Simulation summary

PBEsol run on La2PtAu3Al4 in P-4m2, neutral gold-on-lanthanum antisite (Au_La), supercell of 30 atoms finished: electronic density of states near the Fermi level (within about 0.4 eV) = 0.513 states/eV per atom
LDA run on NiBiSe(001) in P213, 12.3 Å thick film finished: workfunction = 4.61 eV
r2SCAN run on ordered Hf0.5Zr1.5S3 in C2/m finished: E_f = -1.87 eV per atom
PBEsol run on ordered CdS0.8Se0.2 in I-4 finished: E_f = -0.62 eV per atom
HSE06 run on Ru4FeIr4(101) in I4/mmm, 10.2 Å thick film (remark: doubtful: it includes the strain energy of another functional's geometry) finished: surface energy per unit area = 3.23 J/m²
HSE06 run on Fe5SbAs3 in Imm2 (remark: doubtful: it includes the strain energy of another functional's geometry) finished: alloy formation enthalpy from the Imm2 parent compounds Fe5Sb4 and Fe5As4 = 29.59 meV per atom
PBEsol+DMFT run on Sc4FeCu3 in Pmmm finished: largest long-lived d-shell local moment in the paramagnetic state = 0.338 Bohr magnetons, maximum equal-time d-shell moment = 1.722 Bohr magnetons, ratio of the quasiparticle effective mass to the band mass = 1.111
r2SCAN+D3(BJ) run on Al7P2As3Sb2 in R3m, neutral aluminum vacancy (V_Al) (site 4 of 7), 56 atoms per supercell, pure elements as reference (remark: doubtful: it includes the strain energy of another functional's geometry) finished: formation energy E_f = 4.22 eV
PET-MAD-S 1.6 (machine-learned potential) run on SrAgCu(100) in I-4m2, 6.4 Å thick film finished: surface energy per unit area = 0.82 J/m²
LDA run on Ti3In2, (10-11)-oriented slab, ≈8-Å-thick layer, film plane {411} in the underlying cubic frame finished: electronic density of states near the Fermi level (within about 0.2 eV) = 1.442 states/eV per atom, spin polarization ratio near the Fermi energy = -8.81 %, highest spin magnetic moment among all atomic sites = 0.755 Bohr magnetons
optB86b-vdW+U run on Ca2SnO4 in Pbam finished: calculated largest spacing between adjacent energy levels near the Fermi level = 2.965 eV, calculated ε(lowest unoccupied) − ε(highest occupied) = 2.965 eV; vs measured: band gap 5.05 eV
HSEsol run on Ca2MnO4, (010)-oriented slab, around 14 Å in thickness, indices relative to the ordered structure's axes finished: E_vac − E_VBM = 5.65 eV
r2SCAN+SOC run on VRu2Zn(110) in Fm-3m, 6.3 Å thick film finished: workfunction = 4.73 eV
PBEsol run on Zn4Ge4SiAs7 in P1, close pair (remark: doubtful) finished: pair interaction energy (negative = attractive) = -0.057 eV
LDA run on Al6AsSb5 in Pmm2, neutral As-on-Al antisite (site 4 of 4), 48-atom cell, from the pure elements (remark: doubtful: it includes the strain energy of another functional's geometry) finished: formation energy E_f = 1.50 eV
WC run on Zn3Sb2(100) in P-1, 4.2 Å thick film finished: EA = 3.21 eV
optPBE-vdW run on epsilon-TaN in P-62m, gallium substituting for tantalum (Ga_Ta) (6-fold site), on 1 of 18 sublattice sites (remark: doubtful: it includes the strain energy of another functional's geometry) finished: ΔE_sub = 4.19 eV
revTPSS run on LaFeSn3 in I4mm, cobalt substituting for iron (Co_Fe), on 1 of 5 sublattice sites finished: electronic density of states near the Fermi level (within about 0.4 eV) = 0.557 states/eV per atom
BEEF-vdW run on CaAgBi(10-10) in P63mc, 12.5 Å thick film (remark: doubtful: it includes the strain energy of another functional's geometry) finished: surface energy per unit area = 0.68 J/m²
MACE-MPA-0 (machine-learned potential) run on Ag2Cr2TiSe6(10-10) in P-31m, 10.8 Å thick film finished: surface energy per unit area = 0.35 J/m²
r2SCAN-L run on CaY2Ag6 in P6/mmm finished: electronic density of states near the Fermi level (within about 0.4 eV) = 0.599 states/eV per atom
PBEsol run on Ag2SnTe3 in Cc, neutral Ag vacancy (site 1 of 2), 36-atom cell, from the pure elements finished: formation energy E_f = 0.47 eV
HISS run on Pd8SbP2 in C2/m finished: electronic density of states near the Fermi level (within about 0.4 eV) = 0.268 states/eV per atom
PBEsol+DMFT run on WC-type NbN finished: largest long-lived d-shell local moment in the paramagnetic state = 0.038 Bohr magnetons, maximum equal-time d-shell moment = 1.567 Bohr magnetons
rVV10 run on Sn2PtS5Se in Cm, two-dimensional structure, layer number N = 1 finished: calculated direct band gap = 1.720 eV
OFR2 run on TiNbSi4 in C2/m finished: electronic density of states near the Fermi level (within about 0.4 eV) = 0.411 states/eV per atom
r2SCAN run on In2Al4AsSb5 in P1, neutral Al vacancy (site 1 of 4), 24-atom cell, from the pure elements finished: formation energy E_f = 3.09 eV
HSE06 run on 3R-AgAlO2, boron substituting for aluminum (B_Al), on 1 of 7 sublattice sites finished: calculated largest spacing between adjacent energy levels near the Fermi level = 2.462 eV, calculated ε(lowest unoccupied) − ε(highest occupied) = 2.462 eV; vs measured: undoped AgAlO2 (R-3m): optical gap 3.6 eV (powder, diffuse reflectance)
PBEsol+SOC run on Cu2ZnSnS4 in I-4, Rh substituting for Sn, 1 in 4 (remark: doubtful) finished: net spin magnetization integrated over the cell = 0.970 Bohr magnetons, highest spin magnetic moment among all atomic sites = 0.448 Bohr magnetons
PBEsol run on NbRh in P4/mmm, Mn substituting for Nb, 1 in 16 finished: ΔE_sub = 0.36 eV
SCAN+rVV10 run on PuRh3(111) in Pm-3m, 4.5 Å thick film finished: workfunction = 4.04 eV
r2SCAN+SOC run on ZrSn3S6Te2 in Cm, Br substituting for S (site 2 of 4), 1 in 12 finished: electronic density of states near the Fermi level (within about 0.4 eV) = 0.227 states/eV per atom